Computed values

Q: What does r2SCAN+U give for SnW2O8 (C2/c)?
A: The enthalpy of formation is -2.09 eV per atom.

Q: What does HSE give for rhombohedral BaTiO3?
A: The enthalpy of formation is -3.23 eV per atom.
As measured, BaTiO3 (P4mm) has a formation enthalpy of -1660 kJ/mol, or -3.441 eV/atom (298 K, Barin's thermochemical tables).

Q: What does HSE06+D3 give for KHTe (Pbca)?
A: The enthalpy of formation is -0.58 eV per atom.

Task: estimate the r²SCAN result for Cd2GaF7 (P21/c).
Answer: enthalpy of formation -2.63 eV per atom

Q: What does r2SCAN+U give for MgMnB2O5 (P-1)?
A: The enthalpy of formation is -2.68 eV per atom.

Task: estimate the r²SCAN result for MgZnSi (Cmmm).
Answer: enthalpy of formation 0.16 eV per atom

Q: What does r2SCAN+U give for AlTiBO5 (Pnnm)?
A: The enthalpy of formation is -3.10 eV per atom.

Q: What does r2SCAN+U give for Mn(BF4)F (C2/c)?
A: The enthalpy of formation is -3.02 eV per atom.

Task: estimate the HSE result for c-Zr3N4.
Answer: enthalpy of formation -1.63 eV per atom

Q: What does r²SCAN give for Sr2CdP2 (Cmc21)?
A: The enthalpy of formation is -1.10 eV per atom.

Q: What does r²SCAN give for CoGe (P-62m)?
A: The enthalpy of formation is -0.07 eV per atom.

Q: What does r²SCAN give for Mg2AlB4O (R-3m)?
A: The enthalpy of formation is -0.75 eV per atom.

Task: estimate the r²SCAN result for MgTaC2 (R-3m).
Answer: enthalpy of formation 0.00 eV per atom

Task: estimate the r²SCAN result for Zn4PdO5 (P2/m).
Answer: enthalpy of formation -1.36 eV per atom

Q: What does r2SCAN+rVV10 give for AlOF (R3m)?
A: The enthalpy of formation is -3.37 eV per atom.

Task: estimate the GGA-PBEsol result for Lu2Sc2Ag3Al (P-4m2).
Answer: enthalpy of formation -0.33 eV per atom

Task: estimate the r²SCAN result for BaAg4Al4 (I422).
Answer: enthalpy of formation -0.21 eV per atom

Task: estimate the r2SCAN+rVV10 result for HfOsAs (P31m).
Answer: enthalpy of formation -0.64 eV per atom

Q: What does r2SCAN+U give for NiMnO2 (R-3m)?
A: The enthalpy of formation is -1.60 eV per atom.

Q: What does GGA-PBEsol give for Lu2SnN (P63/mmc)?
A: The enthalpy of formation is -1.29 eV per atom.

Q: What does r²SCAN give for Sc3Pt4Zn (P4/mmm)?
A: The enthalpy of formation is -1.16 eV per atom.

Q: What does HSEsol give for Rb4NaSn8TeBr3Cl16 (P1)?
A: The enthalpy of formation is -1.28 eV per atom.

Q: What does r²SCAN give for NdB2C (Pmma)?
A: The enthalpy of formation is -0.47 eV per atom.

Task: estimate the r²SCAN result for CaMgZn4Al4Ge4 (P-3m1).
Answer: enthalpy of formation -0.20 eV per atom